First-principles data

[TPSS] PdIn₂ (Fm3̄m, #225): electronic DOS in a window of about ±0.4 eV centered on the Fermi energy = 0.393 states/eV per atom
[BEEF-vdW] PdZr2 (I4/mcm): lowest q = 0 optical phonon frequency ν_opt (minus sign if imaginary) = 94.17 cm⁻¹
[MACE-MPA-0 (machine-learned potential)] FeB-type titanium monosilicide (Pnma, #62), +1% (001) biaxial strain: strain energy Es = 2.775 meV/atom, average in-plane stress (tensile positive) = 2.963 GPa
[HISS] RbLiTeI₆ (P312, #149) (remark: without LO-TO splitting): highest phonon wavenumber at q = 0 (without LO–TO splitting) = 222 cm⁻¹
[DFT (r2SCAN)] ordered Cd₀.₃₇₅Zn₀.₆₂₅S (P3m1, #156), at the lattice parameters of Mg₃Zn₅S₈: average nearest-neighbor distance = 2.341 Å, average nearest-neighbor distance at the 4-coordinate Cd site = 2.466 Å
[DFT (r2SCAN)] LiTl4F5 (I4/m): unit-cell parameter a = 9.670 Å, unit-cell edge length c = 3.895 Å, density = 8.384 g/cm^3, average nearest-neighbor distance = 2.244 Å
[DFT-LDA] KAuSe (Cmcm, #63): volume per atom = 26.9 Å³ per atom; vs experiment: volume = 29.27 Å³/atom (diffraction)
[SOGGA11] IrAgCu₃ (Cm, #8), +2.4% (001) biaxial strain: electronic DOS in a window of about ±0.2 eV centered on the Fermi energy = 0.612 states/eV per atom, strain energy Es = 13.72 meV/atom, average in-plane stress (tensile positive) = 6.790 GPa
[DFT (r2SCAN)] WMoRu2 (P4/mmm): electronic DOS in a window of about ±0.2 eV centered on the Fermi energy = 0.984 states/eV per atom, Fermi velocity averaged over the Fermi surface = 5.386 10⁵ m/s, isotropically averaged Drude plasma energy = 8.696 eV, in-plane Drude plasma frequency = 9.152 eV, ħω_p,c = 7.703 eV, mean ρ0 × λ over crystal directions = 4.565 10⁻¹⁶ Ω m²
[PET-OMat-S (machine-learned potential)] Ir₄Fe (R3̄m, #166): G_Hill = 175.0 GPa, Hill Young's modulus EH = 426.5 GPa, C11 = 523.8 GPa, C12 = 126.5 GPa, C13 = 108.7 GPa, C33 = 534.5 GPa
[TPSS] BeHgS₂ (I4̄2d, #122): CBM effective mass = 0.22 m0
[hybrid DFT (HSE06)] KNaCdS₂ (I4̄m2, #119): calculated band gap = 2.44 eV
[MACE-MPA-0 (machine-learned potential)] MgAu₄Sn (F4̄3m, #216): formation energy per atom = -0.15 eV/atom
[DSH] Na₂MgZrTe₄ (P2/m, #10): calculated Eg (direct) = 0.908 eV
[hybrid DFT (HSE06)] KRbLaSbSe₄ (P2/m, #10): calculated Eg (direct) = 2.035 eV
[PET-OMat-S (machine-learned potential)] C16 Zr₂Ni: volume per atom = 18.5 Å³ per atom; vs experiment: volume = 18.47 Å³/atom (diffraction)
[r2SCAN+D3(BJ)-ATM] ordered In₀.₂₅Ga₀.₇₅P₀.₂₅Sb₀.₅As₀.₂₅ (Pmm2, #25), under uniaxial strain of -3% in the [001] direction: strain energy Es = 4.948 meV/atom, σ (uniaxial, tension positive) = -1.954 GPa
[SevenNet-l3i5 (machine-learned potential)] Ba4CoCuAg2N2 (I4/mmm): bulk modulus K = 40 GPa
[DFT (PBEsol)] LiBaScAs₂ (I4̄m2, #119): CBM effective mass = 0.33 m0
[optPBE-vdW] MgScPtRh (F4̄3m, #216): lowest q = 0 optical phonon frequency ν_opt (minus sign if imaginary) = 126.4 cm⁻¹
[hybrid DFT (HSE06)] RbY2TlTe4 (P-6m2): calculated Eg (direct) = 2.681 eV, directionally averaged hole effective mass (harmonic mean) = 0.547 m0
[rVV10] AuF₂ (gold(II) fluoride) (Cmce, #64): electronic DOS in a window of about ±0.4 eV centered on the Fermi energy = 0.462 states/eV per atom
[HSE06+BSE] Ca₂WSeO₈ (I4̄, #82): binding energy of the first direct exciton = 1.613 eV, first bright exciton energy EX = 4.446 eV, refractive index at 589 nm including excitonic effects = 1.960
[HSEsol+SOC] InSnSb (P63mc), +1.2% uniaxial strain along [0001]: volume per atom = 28.6 Å³ per atom